DFT results

Experiment gives TaGe2 (P6422) a volume of 15.79 Å³/atom (diffraction). PBEsol predicts that C40 tantalum digermanide (P6_422) has a volume per atom of 15.8 Å³/atom.

r²SCAN+D3(BJ) predicts that zirconium disulphide (ZrS2) (R-3m) (external pressure of 1 GPa) has a volume per atom of 22.6 Å³/atom.

HSE06 gives In4AlN2Sb3 (R3m) a volume per atom of 25.1 Å³/atom.

In experiments on Zr2Pd (I4/mmm), the volume is 19.87 Å³/atom (diffraction). PET-OMat-S (machine-learned potential) predicts that MoSi2-type Zr2Pd has a volume per atom of 20.1 Å³/atom.